{"compound": "IrSeI", "space_group": "F-43m", "method": "HSE06", "calculated bandgap energy [eV]": 2.03}
{"compound": "SrFe2PdO5", "space_group": "P4/mbm", "method": "r2SCAN", "formation energy from the elements [eV/atom]": -1.70}
{"compound": "CoTcO3", "space_group": "P1", "method": "r2SCAN", "magnetic moment [Bohr magnetons per atom]": 0.00}
{"compound": "cubic perovskite CsCaF3", "space_group": "Pm-3m", "method": "HSE06", "calculated bandgap energy [eV]": 9.24}
{"compound": "CsCoP", "space_group": "P4/nmm", "method": "r2SCAN", "formation energy from the elements [eV/atom]": -0.48}
{"compound": "LiSrN", "space_group": "P42/mmc", "method": "r²SCAN+rVV10", "average volume per atom [Å^3/atom]": 17.8}
{"compound": "NiI2Br2", "space_group": "C2/m", "method": "r²SCAN+rVV10", "highest magnetic moment on any atom [μB]": 1.50, "magnetization [T]": 0.00, "energy gain of the FM state over the most stable alternative spin configuration [meV per magnetic atom]": -10}
{"compound": "rubidium hexachlorotechnetate(IV)", "space_group": "Fm-3m", "method": "r²SCAN+rVV10", "average volume per atom [Å^3/atom]": 26.7}
{"compound": "RbBiGeS4", "space_group": "P2_1/c", "method": "r²SCAN+rVV10", "magnetic moment [Bohr magnetons per atom]": 0.00}
{"compound": "Sr2FeO3Br", "space_group": "P4/nmm", "method": "PBE", "magnetic moment [Bohr magnetons per atom]": 0.00}
{"compound": "bismuth orthosilicate", "space_group": "I-43m", "system": "spin-unpolarized", "method": "r2SCAN", "formation energy from the elements [eV/atom]": -2.02}
{"compound": "lithium hexafluoroplumbate", "space_group": "P-31m", "method": "r²SCAN+rVV10", "calculated bandgap energy [eV]": 3.92}
{"compound": "Cs3Fe2Cl9", "space_group": "P63/mmc", "method": "r²SCAN+U+rVV10", "magnetic moment [Bohr magnetons per atom]": 0.00}
{"compound": "KNa2GdBr6", "space_group": "P21", "method": "r²SCAN+rVV10", "Q_ox (first step, Na extraction) [mAh/g]": 74, "Na capacity of the first reduction step [mAh/g]": 19}
{"compound": "CsNaPdBi2", "space_group": "Cmcm", "method": "r²SCAN+rVV10", "formation energy from the elements [eV/atom]": -0.44}
{"compound": "Mg4CdTe5", "space_group": "I-4m2", "method": "HSE06", "formation energy from the elements [eV/atom]": -0.95}
{"compound": "rhombohedral La2Co7", "system": "double counting: fixed, kelvin: 600", "method": "PBEsol+DMFT at 600 K with a fixed double counting, paramagnetic", "E_g (DMFT, paramagnetic) [eV]": 0.0, "DMFT mass enhancement": 2.1, "γ_DMFT per f.u. [mJ/(mol K²)]": 95.9, "largest long-time local moment (z component, paramagnetic DMFT) [μB]": 0.8, "largest equal-time local moment ⟨m_z²⟩^(1/2) from dynamical mean-field theory (DMFT) [μB]": 1.60}
{"compound": "LiBeBO3", "space_group": "P21", "method": "HSE06", "calculated bandgap energy [eV]": 8.48}
{"compound": "BiIrS", "space_group": "Pca2_1", "system": "spin-unpolarized", "method": "r²SCAN+rVV10", "shear modulus μ [GPa]": 85, "elastic modulus [GPa]": 213}
{"compound": "LiMn2F6", "space_group": "Pc", "method": "PBE+U", "density [g/cm3]": 3.45}
{"compound": "Ca4TeSeS2", "space_group": "R-3m", "method": "HSE06", "calculated bandgap energy [eV]": 2.08}
{"compound": "TiOSe", "space_group": "R-3m", "method": "r2SCAN", "density [g/cm3]": 4.93, "energy relative to competing phases [meV atom⁻¹]": 77, "cohesive energy [eV/atom]": 5.59}
{"compound": "tetragonal BiOBr", "space_group": "P4/nmm", "observed": "formation enthalpy = -297 kJ/mol", "method": "r²SCAN+D4", "formation energy from the elements [eV/atom]": -1.28}
{"compound": "LiNiRuO4", "space_group": "P2/m", "method": "r²SCAN+U", "density [g/cm3]": 5.12, "energy relative to competing phases [meV atom⁻¹]": 54}
{"compound": "K3TaSe6", "space_group": "P-42m", "method": "r2SCAN", "calculated bandgap energy [eV]": 1.23}
{"compound": "K2CuMnCl6", "space_group": "P4/m", "method": "r²SCAN+rVV10", "highest magnetic moment on any atom [μB]": 4.15, "magnetization [T]": 0.20, "spin polarization ratio at the Fermi energy (absolute value) [%]": 100, "energy gain of the FM state over the most stable alternative spin configuration [meV per magnetic atom]": 8.7}
{"compound": "Zr5Nb", "space_group": "P-62m", "method": "r2SCAN", "average volume per atom [Å^3/atom]": 22.5}
{"compound": "Ni2Al2Si", "space_group": "P3m1", "method": "r2SCAN", "magnetic moment [Bohr magnetons per atom]": 0.00}
{"compound": "inverse perovskite Sc3InC", "method": "r²SCAN+rVV10", "formation energy from the elements [eV/atom]": -0.83}
{"compound": "V4SeS3", "space_group": "P-6m2", "method": "r2SCAN", "density [g/cm3]": 4.79, "energy relative to competing phases [meV atom⁻¹]": 14, "cohesive energy [eV/atom]": 5.00}
{"compound": "gamma-GaSe", "space_group": "R3m", "observed": "GaSe (P63/mmc): volume = 24.13 Å³/atom (diffraction)", "method": "r2SCAN", "average volume per atom [Å^3/atom]": 25.7}
{"compound": "TaOsSb", "space_group": "F-43m", "method": "r2SCAN", "compression modulus [GPa]": 205}